Computed values

Within HISS, trigonal K$_{3}$Ta$_{2}$BiO$_{9}$ (space group P-3m1) (+2.25% biaxial strain in the (0001) plane, other dimensions held) (remark: without LO-TO splitting) is found to have a highest phonon wavenumber at q = 0 (without LO–TO splitting) of 866 cm^-1. hexagonal K$_{2}$SeS (space group P6$_{3}$mc) (+3% biaxial strain in the (0001) plane) was studied in DFT (PBEsol) (remark: without LO-TO splitting), where its highest phonon wavenumber at q = 0 (without LO–TO splitting) equals 357 cm^-1. Within PET-MAD-S 1.6 (machine-learned potential), orthorhombic Ca$_{3}$SiO (space group Imma) (-1.2% uniaxial strain along [010]) (remark: without LO-TO splitting) is found to have a highest phonon wavenumber at q = 0 (without LO–TO splitting) of 415 cm^-1. Within r2SCAN meta-GGA, orthorhombic cadmium sulfate (space group Cmcm) (remark: without LO-TO splitting) is found to have a highest phonon wavenumber at q = 0 (without LO–TO splitting) of 1199 cm^-1. Within r2SCAN meta-GGA, Zn2HgAsI3 (space group Pm) (+2.4% biaxial strain in the (010) plane, other dimensions held) (remark: without LO-TO splitting) is found to have a highest phonon wavenumber at q = 0 (without LO–TO splitting) of 251 cm^-1. monoclinic Au$_{2}$CdSnSeSTe$_{2}$ (space group Cm) was studied in PET-MAD-S 1.6 (machine-learned potential) (remark: without LO-TO splitting), where its highest phonon wavenumber at q = 0 (without LO–TO splitting) equals 275 cm^-1. Within r2SCAN meta-GGA, CaZrBi2 (space group R-3m) (-2.4% uniaxial strain along [1-100]) (remark: without LO-TO splitting) is found to have a highest phonon wavenumber at q = 0 (without LO–TO splitting) of 182 cm^-1. Within EAM (force field), tetragonal Ti$_{3}$Cu$_{2}$ (space group I4/mmm) (remark: without LO-TO splitting) is found to have a highest phonon wavenumber at q = 0 (without LO–TO splitting) of 285 cm^-1. Na2AlF5 (space group P4/mmm) was studied in DFT (PBEsol) (remark: without LO-TO splitting), where its highest phonon wavenumber at q = 0 (without LO–TO splitting) equals 714 cm^-1. Within r2SCAN meta-GGA, rhombohedral Tl$_{2}$Ga$_{2}$AlSb$_{5}$ (space group R3m) (remark: without LO-TO splitting) is found to have a highest phonon wavenumber at q = 0 (without LO–TO splitting) of 309 cm^-1. CrCdInF6 (space group P312) was studied in DFT (PBEsol) (remark: without LO-TO splitting), where its highest phonon wavenumber at q = 0 (without LO–TO splitting) equals 486 cm^-1. Within vdW-DF3-opt2, trigonal Li$_{2}$BaCaBi$_{2}$ (space group P-3m1) (remark: without LO-TO splitting) is found to have a highest phonon wavenumber at q = 0 (without LO–TO splitting) of 346 cm^-1. TiZrSnC (space group P-6m2) was studied in DFT (PBEsol) (remark: without LO-TO splitting), where its highest phonon wavenumber at q = 0 (without LO–TO splitting) equals 590 cm^-1. Within DFT (PBEsol), rhombohedral RbFeF$_{6}$ (space group R-3m) (on the lattice of RbRuF6) (remark: without LO-TO splitting) is found to have a highest phonon wavenumber at q = 0 (without LO–TO splitting) of 664 cm^-1. tetragonal CaCuRuGe$_{2}$ (space group I-4m2) was studied in HSE06 hybrid DFT (remark: without LO-TO splitting), where its highest phonon wavenumber at q = 0 (without LO–TO splitting) equals 251 cm^-1. A15 Cr$_{3}$Ge was studied in SevenNet-l3i5 (machine-learned potential) (remark: without LO-TO splitting), where its highest phonon wavenumber at q = 0 (without LO–TO splitting) equals 320 cm^-1. Within PET-OMat-S (machine-learned potential), antiperovskite Mn$_{3}$InN (remark: without LO-TO splitting) is found to have a highest phonon wavenumber at q = 0 (without LO–TO splitting) of 492 cm^-1. cubic Mg$_{4}$TeSe$_{3}$ (space group Pm-3m) (-1% biaxial strain in the (111) plane) was studied in HSE06 hybrid DFT (remark: without LO-TO splitting), where its highest phonon wavenumber at q = 0 (without LO–TO splitting) equals 279 cm^-1. Within HSE06 hybrid DFT, V4Nb3 (space group I4/mmm) (remark: without LO-TO splitting) is found to have a highest phonon wavenumber at q = 0 (without LO–TO splitting) of 267 cm^-1. Within rVV10, trigonal Zr$_{2}$SnS$_{2}$Se$_{4}$ (space group P3m1) (remark: without LO-TO splitting) is found to have a highest phonon wavenumber at q = 0 (without LO–TO splitting) of 304 cm^-1. trigonal CsZnBiF$_{6}$ (space group P312) was studied in r²SCAN+D4 (remark: without LO-TO splitting), where its highest phonon wavenumber at q = 0 (without LO–TO splitting) equals 438 cm^-1. Within HSE06 hybrid DFT, cubic Zr$_{2}$RhZn (space group Fm-3m) (remark: without LO-TO splitting) is found to have a highest phonon wavenumber at q = 0 (without LO–TO splitting) of 185 cm^-1. Within r²SCAN+D3(BJ), hexagonal GeSiC$_{2}$ (space group P-6m2) (+0.5% uniaxial strain along [11-20]) (remark: without LO-TO splitting) is found to have a highest phonon wavenumber at q = 0 (without LO–TO splitting) of 934 cm^-1. monoclinic yttrium oxide (+3.38% shear strain between [100] and [010]) was studied in DFT (PBEsol) (remark: without LO-TO splitting), where its highest phonon wavenumber at q = 0 (without LO–TO splitting) equals 605 cm^-1. As measured, unstrained Y2O3 (Ia-3) has a highest zone-centre phonon of 592 cm⁻¹ (powder, Raman). Within DFT (PBEsol), rhombohedral Au$_{2}$In$_{2}$SnSb (space group R3m) (remark: without LO-TO splitting) is found to have a highest phonon wavenumber at q = 0 (without LO–TO splitting) of 131 cm^-1. tetragonal Na$_{2}$LiSbS$_{4}$ (space group P-42m) was studied in r2SCAN meta-GGA (remark: without LO-TO splitting), where its highest phonon wavenumber at q = 0 (without LO–TO splitting) equals 412 cm^-1. CaIn4Bi2 (space group C2/m) was studied in r2SCAN meta-GGA (remark: without LO-TO splitting), where its highest phonon wavenumber at q = 0 (without LO–TO splitting) equals 169 cm^-1. Within r2SCAN meta-GGA, rhombohedral In$_{3}$Ga$_{2}$P$_{4}$Sb (space group R3m) (+0.8% biaxial strain in the (0001) plane) (remark: without LO-TO splitting) is found to have a highest phonon wavenumber at q = 0 (without LO–TO splitting) of 356 cm^-1. Within DFT (PBEsol), orthorhombic GaIn$_{4}$P$_{2}$As$_{3}$ (space group Imm2) (remark: without LO-TO splitting) is found to have a highest phonon wavenumber at q = 0 (without LO–TO splitting) of 321 cm^-1. Cu6As2O6SeS (space group R3) was studied in DFT (PBEsol) (remark: without LO-TO splitting), where its highest phonon wavenumber at q = 0 (without LO–TO splitting) equals 1036 cm^-1. monoclinic BaSr$_{2}$CdTe$_{4}$ (space group P2/m) was studied in r2SCAN meta-GGA (remark: without LO-TO splitting), where its highest phonon wavenumber at q = 0 (without LO–TO splitting) equals 150 cm^-1. Within PET-OMat-S (machine-learned potential), rhombohedral LaNi$_{2}$Ga (space group R-3m) (remark: without LO-TO splitting) is found to have a highest phonon wavenumber at q = 0 (without LO–TO splitting) of 239 cm^-1.